DFT results

compound & symmetry & case & experiment & method & remark & calculated lowest direct band-gap energy E$_{dir}$ [eV] \\
\hline
ZrSi3O8 & P-4m2 & +3% biaxial strain in the (001) plane & - & HSE06@PBE & - & 6.482 \\
BaB2ZrO6 & R-3 & -2% biaxial strain in the (0001) plane & - & optB88-vdW & - & 4.815 \\
GeSi$_{2}$N$_{4}$ & Pm & [010] axis strained uniaxially by +2% & - & optB88-vdW & - & 3.922 \\
Ba$_{2}$HfPbO$_{6}$ & I4/m & - & - & HSE06 hybrid DFT & - & 3.756 \\
InAlN$_{2}$ & P3m1 & +1.5% strain along [0001], no Poisson relaxation & Al0.5In0.5N (alloy, wurtzite, P63mc): optical gap 2.56 eV (film, sputtered on sapphire, degenerate n-type 10^20-10^21 cm-3, Burstein-Moss shifted) & GW (G0W0@PBE) & - & 1.609 \\
BaCl$_{2}$ & P$\bar{3}$m1 & - & - & r2SCAN+rVV10 & - & 5.394 \\
AlB5P6 & Cm & +0.8% uniaxial strain along [100] & - & HSE06@PBE & - & 2.272 \\
ZnMnO$_{3}$ & I4/mcm & - & - & HSE06 hybrid DFT & doubtful: the step to a band edge, which was taken from another method's bands, may not hold here & 1.968 \\
CaPbHfTiO$_{6}$ & Pm & - & - & HSE06 hybrid DFT & doubtful: the cell's symmetry or starting geometry may have kept it from a lower structure & 4.361 \\
WMoS$_{2}$Se$_{2}$ & P$\bar{6}$m2 & +1% biaxial strain parallel to (0001), zero out-of-plane strain & WMoS2Se2 (alloy, P63/mmc): optical gap 1.74 eV (nanostructure, UV-Vis absorbance) & DFT-LDA & - & 1.026 \\
W$_{2}$S$_{3}$Se & P3m1 & - & - & HSE06@PBE & - & 1.812 \\
YSi2NbO8 & I-4m2 & - & - & HSE06@PBE & - & 5.003 \\
AlB3N4 & Pmm2 & at 4 GPa & - & DFT-LDA & - & 2.479 \\
InGaPAs & P3m1 & - & - & HSE06+D3(BJ) & - & 0.665 \\
tetragonal ZrOS & P4/nmm & -0.75% biaxial strain in the (001) plane & - & r2SCAN meta-GGA & - & 1.147 \\
InGaP$_{2}$ & P3m1 & biaxially strained by +0.8% in the (0001) plane & unstrained Ga0.5In0.5P (alloy, F-43m): band gap 1.9 eV (298 K, direct, random alloy (disordered Ga/In)) & GW (G0W0@PBE) & - & 1.176 \\
Cd$_{2}$Ta$_{2}$O$_{7}$ & Fd$\bar{3}$m & - & - & HSE06@PBE & - & 4.107 \\
Ga$_{2}$AlP$_{3}$ & P3m1 & - & - & HSE06@PBE & - & 2.842 \\
NaLaSn$_{2}$O$_{6}$ & Fm$\bar{3}$m & under an applied pressure of 12 GPa & - & HSE06 hybrid DFT & - & 4.022 \\
HgCl$_{2}$ & - & 2D sheet & - & GLLB-SC & - & 4.511 \\
2H-SnS$_{2}$ & - & sheared by +1.8% between the [1$\bar{1}$00] and [0001] axes & unstrained SnS2 (P-3m1): smallest direct gap 2.88 eV (optical measurement) & GW (G0W0@PBE) & - & 2.488 \\
Mg$_{3}$Zn$_{3}$SSe$_{5}$ & Cm & biaxially strained by +1.5% in the (001) plane & - & HSE06@PBE & - & 2.529 \\
GeY$_{2}$Sb$_{2}$Te$_{7}$ & P3m1 & biaxially strained by -3% in the (0001) plane & - & HSE06@PBE & - & 0.887 \\
In$_{2}$O$_{3}$ & P$\bar{3}$m1 & - & In2O3 (bixbyite, Ia-3): band gap 2.9 eV (direct) & GW (G0W0@PBE) & - & 1.058 \\
Ba2TiSnO6 & P4/mmm & -1% biaxial strain in the (001) plane & - & BLYP & - & 1.257 \\
Al1 Cl6 Cs2 Na1 & Fm-3m & - & - & GGA-PBE & - & 3.826 \\
ZrMo2O8 & P-3m1 & - & - & GGA-PBEsol & - & 2.874 \\
ScGaN$_{2}$ & P$\bar{3}$m1 & - & - & GW (G0W0@PBEsol) & - & 1.950 \\
In$_{5}$Ga$_{3}$Te$_{8}$ & C2 & - & - & HSE06@PBE & - & 0.710 \\
α-quartz SiO$_{2}$ & - & - & SiO2 (P42/mnm): optical gap 8.75 eV (single crystal, 290 K, optical absorption threshold) & RPBE+D3 & - & 6.351 \\
wurtzite ZnTe & P63mc & - & ZnTe (P63mc): band gap 2.3 eV (nanostructure, micro-photoluminescence of single nanowires at room temperature) & revPBE & - & 1.456 \\
PdPtTe$_{4}$O$_{10}$ & P$\bar{1}$ & - & - & HSE06@PBE & - & 1.952 \\